DFT results

Calculations on Al2NP (R3m, no. 160) (under an applied pressure of 2 GPa) with PET-OMat-S (machine-learned potential) yield a V/N of 14.9 A^3/atom.

With DFT (LDA), we obtain for Pt2Cu (Fd-3m) a V/N of 15.6 A^3/atom.

With DFT (LDA), we obtain for Mo3S2Te4 (P3m1, no. 156) a V/N of 22.0 A^3/atom.

With BEEF-vdW, we obtain for thortveitite-type scandium pyrogermanate (C2/m, no. 12) (under an applied pressure of 12 GPa) a V/N of 12.0 A^3/atom.

With PET-MAD-S 1.6 (machine-learned potential), we obtain for AuGe4 (Ccce) (+2.4% biaxial strain in the (010) plane) a V/N of 19.4 A^3/atom.

With r2SCAN-L, we obtain for Fe2Ir4GaAl (P4/mmm, no. 123) a V/N of 13.8 A^3/atom.

Calculations on LaPtAuPb2 (P4/nmm, no. 129) with MS-PBEl yield a V/N of 25.0 A^3/atom.

With DFT-PBEsol, we obtain for TaWCo4Al2 (P4/mmm, no. 123) a V/N of 12.5 A^3/atom.

With hybrid DFT (HSE06), we obtain for YbH4As2 (I41/amd, no. 141) a V/N of 17.9 A^3/atom.

Calculations on Nb2Mo5 (I4/mmm, no. 139) (uniaxially strained by +0.8% along [110]) with DFT (r2SCAN) yield a V/N of 16.3 A^3/atom.

With DFT-PBEsol, we obtain for TeSe (P63/mmc, no. 194) a V/N of 24.9 A^3/atom.

Calculations on MoNb2Si3Ge3 (C2) with hybrid DFT (HSE06) yield a V/N of 14.8 A^3/atom.

Calculations on MgSn3C (Pm-3m) with DFT (r2SCAN) yield a V/N of 21.9 A^3/atom.

With DFT (r2SCAN), we obtain for Y2Co2CIn2 (C2/m, no. 12) (under an applied pressure of 10 GPa) a V/N of 17.1 A^3/atom.

Calculations on SiCl3 (R-3, no. 148) (under an applied pressure of 0.5 GPa) with r2SCAN+D3(BJ) yield a V/N of 26.9 A^3/atom.

Experimentally, TiS2 (C2/m) has a volume of 39.12 Å³/atom (diffraction). Calculations on cubic TiS2 (Fd-3m) with GFN1-xTB (tight binding) yield a V/N of 18.8 A^3/atom.

With BEEF-vdW, we obtain for Fe2Ni9Ge (P4/mmm) a V/N of 11.4 A^3/atom.

Calculations on C6N6O3 (P21, no. 4) (under an applied pressure of 6 GPa) with HSE06+D3 (remark: doubtful: it relaxed to a cell whose proportions differ from the given one's by over 8%) yield a V/N of 10.4 A^3/atom.

Calculations on InGa5P3As3 (Pmm2, no. 25) with DFT-PBEsol yield a V/N of 22.2 A^3/atom.

Calculations on InCuGaF6 (P312) with DFT (r2SCAN) yield a V/N of 13.8 A^3/atom.

Calculations on HfZrW2Si2 (Amm2, no. 38) with hybrid DFT (HSE06) yield a V/N of 16.8 A^3/atom.

With PET-OMat-S (machine-learned potential), we obtain for Sr2Zn4Ga3Sn (P-4m2, no. 115) (biaxial ε∥ = +1.2%, (110) plane) a V/N of 22.3 A^3/atom.

Calculations on inverse perovskite Sr3SnO with DFT-PBEsol yield a V/N of 26.5 A^3/atom.

With SevenNet-0 (machine-learned potential), we obtain for TaNbRu4Co2 (Pmm2) a V/N of 14.0 A^3/atom.